We ran SOGGA11 on Ge substituting for C (site 6 of 6) in Ta2NbSi3C6 (space group P3m1) (1 in 24) and found that its density of states within about 0.4 eV of the Fermi energy is 0.230 states/eV per atom.
We ran r²SCAN-L on Au₃Sb₂ (space group R3̄m, No. 166) and found that its calculated bandgap is 0.00 eV.
We ran SCAN+rVV10 on the (10-10) surface of KSrSb (space group P63/mmc) (10.0 Å film) (remark: doubtful: it includes the strain energy of another functional's geometry) and found that its specific surface energy is 0.98 J/m^2.
We ran SevenNet-l3i5 (machine-learned potential) on HfIn2 (space group I41/amd) and found that its average volume per atom is 22.2 Å^3/atom.
When a Si atom occupying an In lattice site (next to 2 Ga and 10 In) in In₆Ga (space group C2/m, No. 12) (1 in 24) is calculated with DFT (PBEsol), the cell length a is 10.50 Å, the cell parameter along the b axis is 4.227 Å, the c-axis length is 7.757 Å, the mean dopant–neighbour distance over the 12 closest atoms is 3.236 Å and the atomic volume change ΔΩ/Ω0 is -1.165 %.
We ran r²SCAN+D4 on the (100) surface of SrIn8 (space group I4/mmm) (4.9 Å film) (remark: doubtful) and found that its density of states within about 0.2 eV of the Fermi energy is 0.815 states/eV per atom.
We ran HSE06 hybrid DFT on a Pt atom occupying a Sn lattice site in strontium orthostannate (space group P4₂/ncm, No. 138) (1 in 4) and found that its ΔE_sub is 3.54 eV.
We ran HSE06 hybrid DFT on a Zn atom occupying an In lattice site (site 2 of 3) in In₃Al₂N₃P₂ (space group Cm, No. 8) (1 in 9) (remark: doubtful: it includes the strain energy of another functional's geometry) and found that its ΔE_sub is 0.33 eV.
We ran HSE06 hybrid DFT on a neutral Mo antisite on the vanadium site in VMo₂ (space group Cmcm, No. 63) (36-atom cell, Mo-rich) (remark: doubtful: it includes the strain energy of another functional's geometry) and found that its formation energy E_f is -0.23 eV.
We ran DFT (PBEsol) on Pd₂F₅ (space group P1̄, No. 2) and found that its cell length a is 5.028 Å, its cell parameter along the b axis is 5.928 Å and its c-axis length is 6.923 Å.
We ran r2SCAN meta-GGA on Ba₂SiS₅ (space group Cm, No. 8) (remark: doubtful) and found that its me* is 0.98 m0.
When LaO₃(001) (space group Cmcm, No. 63) (10.4 Å film) is calculated with HSE06 hybrid DFT (remark: doubtful: it includes the strain energy of another functional's geometry), the specific surface energy is 0.58 J/m^2.
We ran SevenNet-l3i5 (machine-learned potential) on BaGe₇As₃P₉ (space group P1, No. 1) and found that its bulk modulus is 32 GPa.
We ran CHGNet 0.3.0+D3(BJ) (machine-learned potential) on ordered In₀.₂₅Al₀.₇₅P₀.₂₅As₀.₇₅(112̄0) (space group P3m1, No. 156) (8.1 Å film) and found that its specific surface energy is 0.55 J/m^2.
We ran MS-PBEl on a Ta atom occupying a Pt lattice site in A15 Nb₃Pt (1 in 8) and found that its density of states within about 0.4 eV of the Fermi energy is 0.972 states/eV per atom.
We ran HSE03 on Th₂Pd₂In(100) (space group P4/mbm, No. 127) (3.9 Å film) and found that its density of states within about 0.2 eV of the Fermi energy is 1.082 states/eV per atom.
We ran r2SCAN meta-GGA on an In atom occupying a Ga lattice site (site 1 of 2) in ordered Ga₀.₇₅Al₀.₂₅Sb (space group P4̄m2, No. 115) (1 in 12) and found that its ΔE_sub is 0.10 eV.
When AuBi₂Sb(101̄0) (space group R3̄m, No. 166) (5.0 Å film) is calculated with r2SCAN meta-GGA, the vacuum work function is 3.84 eV.
We ran r2SCAN meta-GGA on Li substituting for Pd in La2PdAgSb4 (space group P-4m2) (1 in 4) and found that its cell length a is 4.425 Å, its c-axis length is 10.76 Å, its mean dopant–neighbour distance over the 4 closest atoms is 2.833 Å and its atomic volume change ΔΩ/Ω0 is 0.434 %.
We ran r2SCAN meta-GGA on a vanadium atom occupying a Ti lattice site (site 1 of 3) in ordered Zr₀.₂₅Ti₀.₇₅PtSi (space group Pm, No. 6) (1 in 6) and found that its cell length a is 6.411 Å, its cell parameter along the b axis is 3.832 Å, its c-axis length is 7.386 Å, its mean dopant–neighbour distance over the 15 closest atoms is 2.959 Å and its atomic volume change ΔΩ/Ω0 is -0.329 %.
We ran HSE06 hybrid DFT on a Pb atom occupying a Ga lattice site (site 2 of 2) in monoclinic gallium(III) sulfide (1 in 12) and found that its calculated largest gap near EF is 1.384 eV, its calculated HOMO-LUMO energy gap ΔEHL is 0.705 eV, its M_tot per cell is 1 μB and its largest on-site spin moment is 0.252 μB. Measurements on undoped Ga2S3 (monoclinic, Cc) find a band gap of 3.05 eV (single crystal, 300 K, thermoreflectance).
We ran DFT (PBEsol) on a Se atom occupying a P lattice site (9-fold site) in YbRh₆P₄ (space group P3, No. 143) (1 in 12) and found that its ΔE_sub is 2.28 eV.
When a Sn atom occupying a Sb lattice site in Na₂ScSbSe₄ (space group P2/m, No. 10) (1 in 4) is calculated with DFT (PBEsol), the ΔE_sub is -0.14 eV.
When LaYPdCu(110) (space group F4̄3m, No. 216) (7.5 Å film) is calculated with HSEsol+SOC (remark: doubtful: it includes the strain energy of another functional's geometry), the specific surface energy is 1.01 J/m^2.
When Mo₄Cr₃(100) (space group I4/mmm, No. 139) (6.0 Å film) is calculated with r2SCAN meta-GGA, the vacuum work function is 3.93 eV.
When PtNiCu₂ (space group I4/mmm, No. 139) is calculated with r²SCAN+rVV10, the density of states within about 0.4 eV of the Fermi energy is 1.221 states/eV per atom.
We ran RPA@r²SCAN on Hf2TeSe (space group Pc) and found that its enthalpy of formation is -0.93 eV/atom.
We ran r2SCAN meta-GGA on a Li atom occupying a Pd lattice site (next to 2 Cu, 3 In and 7 Pd) in Pd₄CuIn (space group C2/m, No. 12) (1 in 24) and found that its ΔE_sub is -0.52 eV.
When Mg2Y2AgAu3 (space group I4mm) is calculated with DFT (PBEsol), the enthalpy of formation is -0.62 eV/atom.
We ran HSE06 hybrid DFT on a neutral S vacancy (next to 1 Bi and 2 La) in Rb2LaBiS4 (space group P2/m) (32-atom cell, from the pure elements) and found that its formation energy E_f is 3.32 eV.
We ran HISS on scheelite-type lutetium phosphate(001) (8.2 Å film) and found that its CBM depth below vacuum is 1.62 eV.
When a Co atom occupying a Cr lattice site in LaCr₂P₂ (space group I4/mmm, No. 139) (1 in 10) is calculated with DFT (PBEsol), the density of states within about 0.4 eV of the Fermi energy is 0.914 states/eV per atom, the spin polarisation near the Fermi level is 15.10 %, the M_tot per cell is 7.384 μB and the largest on-site spin moment is 1.078 μB.